DFT results

At the PBE0@PBE level, a sheet of Ga3Te2Se (+4.5% biaxial strain in its plane) shows a calculated band gap of 2.2 eV.

According to SevenNet-0 (machine-learned potential), BaCaMgTeO₆ [F4̄3m] has a volume of 13 Å³ per atom.

At the PBE level, Zn4SSe3 [Cm] shows a calculated band gap of 1.5 eV.

According to PBEsol, Sr₃HfTiO₇ [I4mm] (-1.5% uniaxial strain along [001]) has a volume of 14 Å³ per atom.

At the PET-OMAD-S (machine-learned potential) level, CdAs₂ [I4₁22] shows a volume of 25 Å³ per atom.

According to r2SCAN, HgZnSe₂ [P3m1] has a volume of 26 Å³ per atom.

At the PBE level, Hf₄Fe₇Ge₆ [Im3̄m] shows a largest spin moment on one atom of 1.170 μB.

According to PBEsol, CaF₂ [Fm3̄m] has a bulk modulus of 87 GPa. As measured, it has a bulk modulus of 84.5 GPa (298 K, ultrasonic pulse superposition).

According to MS2, Hf₃Mo₃Sn₂ [R32] has a density of states within about 0.2 eV of the Fermi level of 0.956 states/eV per atom.

According to PBEsol, hexagonal BaH₂ has a density of 4.697 g/cm³, a mean distance to the nearest neighbour of 2.673 Å, a lattice constant a of 4.407 Å, a lattice constant c of 5.858 Å and a shortest distance from Ba to another atom of 2.544 Å. Experiment gives BaH2 (Pnma) a density of 4.2 g/cm³ (273 K).

According to r2SCAN, GeSiO4 [P63mc] has a density of 2.438 g/cm³, a mean distance to the nearest neighbour of 1.621 Å, a lattice constant a of 5.415 Å, a lattice constant c of 8.835 Å and a mean distance from the Ge site to its 4 nearest neighbours of 1.712 Å.

At the HSE06 level, a sheet of Nb₂Se₂STe shows a calculated band gap of 0.0 eV.

At the AM05 level, W₂TiIrO₈ [Cmm2] shows a density of states within about 0.4 eV of the Fermi level of 0.353 states/eV per atom.

At the PBE+D3(BJ) level, Bi₄SSeTe₄ [C2/m] shows a shortest distance from S to its first shell of neighbours of 3.012 Å and a longest distance from S to its first shell of neighbours of 3.021 Å.

According to MACE-MPA-0 (machine-learned potential), In₂Ga₃As₅ [I4̄m2] (+2.25% uniaxial strain along [110], other dimensions held) has an energy relative to the unstrained cell of 2.990 meV/atom and a uniaxial stress, positive in tension of 1.632 GPa.

At the PBEsol level, Pd₂Ni₂GeSi [P6̄m2] shows a volume of 13 Å³ per atom.

At the PBE level, La2FeAlO6 [P4/mmm] shows a volume of 11 Å³ per atom.

According to PBE, Cd₄Zn₂S₃Se₃ [P3̄m1] (remark: doubtful) has a density of states within about 0.4 eV of the Fermi level of 0.148 states/eV per atom.

According to r2SCAN, GaSc₂BN₄ [Pm] has a hole mass (harmonic mean over directions) of 1.085 m_e.

At the SCAN level, TiMo₂ReS₈ [P6̄m2] (+1.5% shear strain between [11-20] and [1-100]) (remark: doubtful) shows a density of states within about 0.4 eV of the Fermi level of 0.270 states/eV per atom.

According to PBEsol, TaSi₂ [Fddd] has a formation energy of -0.5 eV per atom. Measurements on TaSi2 (P6222) find a formation enthalpy of -119.3 kJ/mol (298 K).

According to PBEsol+D3, ZnSiO3 [Imm2] (+2% biaxial strain in the (010) plane) has an electron effective mass of 0.31 electron masses.

According to rVV10+U, Bi₂TiFeO₆ [Amm2] (-4.5% biaxial strain in the (001) plane) has a largest spin moment on one atom of 3.739 μB.

According to PBE, Sn4ZnO5 [R-3m] has a density of states within about 0.2 eV of the Fermi level of 0.072 states/eV per atom.

According to PBEsol, body-centered cubic Ni has a density of states within about 0.2 eV of the Fermi level of 1.685 states/eV per atom, a mean Fermi velocity of 2.662 10⁵ m/s, a spin polarisation near the Fermi level of -58.15 %, a largest spin moment on one atom of 0.522 μB and an energy relative to the fcc structure of 102.1 meV/atom. Measurements on Ni (fcc, Fm-3m) find an ordered moment of 0.6 μB (for Ni, 0 K, neutron diffraction).

According to revPBE, CsTlF₂ [P4/mmm] has a hole mass (harmonic mean over directions) of 0.736 m_e.

According to PBE, SnSi₄C₅ [I4̄m2] has a formation energy of 0.0 eV per atom.

At the LDA level, CdCuO2 [P4/mmm] (remark: doubtful) shows a density of states within about 0.2 eV of the Fermi level of 0.199 states/eV per atom.

At the PET-OMAD-S (machine-learned potential) level, TaNb₂P₃ [P6̄m2] shows a bulk modulus of 182 GPa.

At the PET-MAD-S 1.6 (machine-learned potential) level, MgReN₂ [P6₃/mmc] shows a volume of 9 Å³ per atom.

At the PBE+D3(BJ) level, AlBNP [P6̄m2] (-2.4% biaxial strain in the (0001) plane, other dimensions held) shows a mean distance to the nearest neighbour of 1.781 Å, a shortest distance from P to its first shell of neighbours of 1.781 Å and a longest distance from P to its first shell of neighbours of 1.781 Å.

According to PBEsol, IrNiSi [F4̄3m] has a formation energy of 0.0 eV per atom.